DFT results

Within DFT-PBEsol, NbIr [P4/mmm] is found to have an elastic tensor component C33 of 474 GPa, an elastic tensor component C44 of 147 GPa and an elastic tensor component C66 of 53.2 GPa. Within r2SCAN+rVV10, tetragonal Cr5B3 [I4/mcm] is found to have a cell parameter a of 5.401 Å and a c-axis lattice parameter of 9.845 Å. In the lab, Cr5B3 (I4/mcm) shows a = 5.46 Å (Cr5B3 type). cubic AlV4S8 [F-43m] was studied in DFT-PBEsol, where its magnetization M equals 0.00 μB per atom. Within optB88-vdW, η-AuSn4 [Ccce] is found to have a cell parameter a of 6.582 Å, a length of lattice vector b of 12.089 Å and a c-axis lattice parameter of 6.629 Å. As measured, it has a = 6.516 Å (298 K, Bond X-ray diffractometry, on the paper's own axes). B33 HfPt [Cmcm] was studied in revPBE+D3, where its E_form equals -1.06 eV per atom. When it is measured, the formation enthalpy is -226 kJ/mol (experimental value quoted from Gachon et al.). Within DFT-PBEsol, triclinic NbBr5 [P-1] is found to have an E_form of -0.86 eV per atom. Measurements on NbBr5 (phase not stated) find a formation enthalpy of -556.05 kJ/mol, or -0.96052 eV/atom (single crystal, 298 K, direct bromination calorimetry). Magnéli phase W10O29 was studied in LAK, where its cell parameter a equals 12.224 Å, its length of lattice vector b equals 3.778 Å, its c-axis lattice parameter equals 23.813 Å and its beta equals 94.93 degrees. In experiments on W10O29 (P2/m), a = 12.08, b = 3.782, c = 23.62 Å (polycrystal, powder X-ray diffraction, on the paper's own axes). Within revTPSS, Cr3Si-type Mo3Al is found to have a V/N of 15.0 Å3/atom.